When Cd_Al in ordered In0.5Al0.5P0.5As0.5 (space group I212121) (1-in-8 replacement) is calculated with r2SCAN meta-GGA, the lattice constant a is 5.783 Å, the lattice constant b is 5.782 Å, the lattice constant c is 11.71 Å, the mean distance from the doped site to its 4 nearest neighbours is 2.580 Å and the change in volume per atom is 1.305 %.

When Ag_Ir in Y2IrPd3Ga4 (space group P-4m2) (1-in-4 replacement) is calculated with r2SCAN meta-GGA, the lattice constant a is 4.165 Å, the lattice constant c is 10.53 Å, the mean distance from the doped site to its 4 nearest neighbours is 2.592 Å and the change in volume per atom is 0.631 %.

We ran r2SCAN meta-GGA on Sc4PdAu2Ga (space group R-3m) and found that its lattice constant a is 4.748 Å and its lattice constant c is 23.22 Å.

We ran DFT (PBEsol) on Gd substituting for W in NiWO4 (space group P2/c) (1 in 4) (remark: not the ground state; doubtful) and found that its lattice constant a is 4.531 Å, its lattice constant b is 5.494 Å, its lattice constant c is 5.081 Å, its mean distance from the doped site to its 6 nearest neighbours is 2.250 Å and its change in volume per atom is 1.321 %.

We ran r2SCAN meta-GGA on Ni_Pd in TiPt9Pd2 (space group P4/mmm) (1-in-4 replacement) and found that its lattice constant a is 3.913 Å, its lattice constant c is 11.75 Å, its mean distance from the doped site to its 12 nearest neighbours is 2.758 Å and its change in volume per atom is -0.886 %.

When alpha-Bi2SeO5 (space group Aem2) is calculated with r2SCAN+D3(BJ), the lattice constant a is 11.33 Å, the lattice constant b is 16.28 Å and the lattice constant c is 5.483 Å. Experimentally, it has a = 11.425, b = 16.244, c = 5.487 Å (293 K, diffraction, on the paper's own axes).

We ran HSE06 hybrid DFT on Mn_Zn in ordered Cd0.5Zn0.5Te (space group P-4m2) (1-in-8 replacement) and found that its lattice constant a is 4.511 Å, its lattice constant c is 12.72 Å, its mean distance from the doped site to its 4 nearest neighbours is 2.761 Å and its change in volume per atom is 0.705 %.

We ran r2SCAN meta-GGA on Ge substituting for Si in Hf4SiN2 (space group Cmcm) (1 in 4) and found that its lattice constant a is 3.377 Å, its lattice constant b is 10.82 Å, its lattice constant c is 11.29 Å, its mean distance from the doped site to its 6 nearest neighbours is 2.673 Å and its change in volume per atom is 0.406 %.